Simulation summary

When MgAu5As (magnesium gold arsenide) in P4/mmm, #123 is calculated with PBEsol (remark: without LO-TO splitting), the highest Γ-point phonon frequency is 230 cm^-1.
We ran PBEsol on LuIn2GaO6 (lutetium indium gallium oxide) in P-6m2, #187 (remark: without LO-TO splitting) and found that its highest Γ-point phonon frequency is 679 cm^-1.
When BaBe2PAs in I4mm is calculated with r²SCAN (remark: without LO-TO splitting), the highest Γ-point phonon frequency is 547 cm^-1.
We ran r²SCAN on Ta4Cr intermetallic in R-3m, #166 (remark: without LO-TO splitting) and found that its highest Γ-point phonon frequency is 227 cm^-1.
When zincblende cobalt mononitride is calculated with r²SCAN (remark: without LO-TO splitting), the highest Γ-point phonon frequency is 643 cm^-1.
We ran PBEsol on Ta4W3 intermetallic in I4/mmm, #139 (remark: without LO-TO splitting) and found that its highest Γ-point phonon frequency is 190 cm^-1.
We ran HSE06 on ScNbFe4 intermetallic in F-43m, #216 (remark: without LO-TO splitting) and found that its highest Γ-point phonon frequency is 348 cm^-1.
When PtNiTe4 (platinum nickel telluride) in C2/m, #12 is calculated with r2SCAN+D3(BJ) (remark: without LO-TO splitting), the highest Γ-point phonon frequency is 224 cm^-1.
When KNaSe (potassium sodium selenide) in P4/nmm, #129 is calculated with MACE-MPA-0 (machine-learned potential) (remark: without LO-TO splitting), the highest Γ-point phonon frequency is 199 cm^-1.
We ran HSE06 on YRhC2 (yttrium rhodium carbide) in Amm2, #38 (+2% [010] uniaxial strain, lateral dimensions fixed) (remark: without LO-TO splitting) and found that its highest Γ-point phonon frequency is 1469 cm^-1.
When barium orthovanadate (Ba3V2O8) in R-3m, #166 (under uniaxial strain of +1.5% in the [1-100] direction) is calculated with r²SCAN (remark: without LO-TO splitting), the highest Γ-point phonon frequency is 872 cm^-1.
When BaPdO3 (barium palladium oxide) in C2/m, #12 is calculated with PBEsol (remark: without LO-TO splitting), the highest Γ-point phonon frequency is 589 cm^-1.
When Ga2Sb (gallium antimonide) in P6_3/mmc, #194 is calculated with PET-OMAD-S (machine-learned potential) (remark: without LO-TO splitting), the highest Γ-point phonon frequency is 128 cm^-1.
When CaZnIn5 intermetallic in P4/mmm, #123 is calculated with PET-MAD-S 1.6 (machine-learned potential) (remark: without LO-TO splitting), the highest Γ-point phonon frequency is 179 cm^-1.
We ran PBEsol on indium oxide (In2O3) in C2/m, #12 (remark: without LO-TO splitting) and found that its highest Γ-point phonon frequency is 624 cm^-1. In experiments on In2O3 (cubic bixbyite, Ia-3), the highest zone-centre phonon is 628 cm⁻¹ (powder, 300 K, Raman scattering).
We ran HSE06 on Y4In2O (yttrium indium oxide) in I4/mmm, #139 (remark: without LO-TO splitting) and found that its highest Γ-point phonon frequency is 402 cm^-1.